DFT results

Q: What does AM05 give for the zirconium titanium silicide ZrTiSi$_{2}$ [Pmn2$_{1}$, #31] (remark: doubtful: it includes the strain energy of another functional's geometry)?
A: The E$_{f}$ is -0.94 eV/atom.

Q: What does r²SCAN give for the (001) surface of bcc Fe [Im-3m] (5.7 Å film)?
A: The WF is 3.74 eV.
In the lab, the (001) surface of Fe (Im-3m) shows a work function of 4.67 eV ((001) face).

Q: What does PET-OMat-S (machine-learned potential) give for Ag$_{4}$Ga$_{4}$S$_{6}$TeSe [P1, #1]?
A: The G$_{VRH}$ is 19.04 GPa, the Young's modulus (Voigt–Reuss–Hill average) is 51.06 GPa, the highest Gamma-point phonon wavenumber of the calculated cell is 329.1 cm⁻¹ and the energy of mixing ΔE$_{mix}$ (reference states: Ag$_{2}$Ga$_{2}$S$_{3}$Se and Ag$_{2}$Ga$_{2}$S$_{3}$Te, both in space group C2) is 2.268 meV atom⁻¹.

Task: estimate the PBEsol result for a GeSiO$_{4}$(001) slab [P2$_{1}$, #4] (21.1 Å film).
Answer: ⟨d$_{NN}$⟩ 1.653 Å, height difference between the highest and lowest nuclei in the film 20.74 Å and smallest interatomic separation 1.619 Å

Task: estimate the PET-OMAD-S+D3(BJ) (machine-learned potential) result for the Sb$_\text{As}^{0}$ defect in In$_{5}$As$_{4}$Sb [I$\bar{4}$, #82] (30-atom cell, from the pure elements).
Answer: E$_{f}$ 0.35 eV

Q: What does PBE+D3 give for the Vac$_\text{O}^{0}$ defect (site 3 of 4) in magnesium cadmium copper oxide Mg$_{4}$CdCuO$_{6}$ [P2/m, #10] (24-atom cell) (remark: doubtful: the moment doesn't fit the electron count, so bands are partly filled on this k-mesh)?
A: The total spin moment m$_{s}$ of the cell is 0.563 μ_B and the largest single-site spin moment (m$_{max}$) is 0.276 μ_B.

Task: estimate the r²SCAN+D3(BJ) result for a neutral S vacancy (site 2 of 3) in Hf3TiS8 [P2/m] (24-atom cell).
Answer: total spin moment m$_{s}$ of the cell 2 μ_B and largest single-site spin moment (m$_{max}$) 0.927 μ_B

Q: What does PBE give for a rhombohedral GeSb$_{2}$Te$_{4}$(10$\bar{1}$1) slab (7.5 Å film)?
A: The WF is 4.86 eV.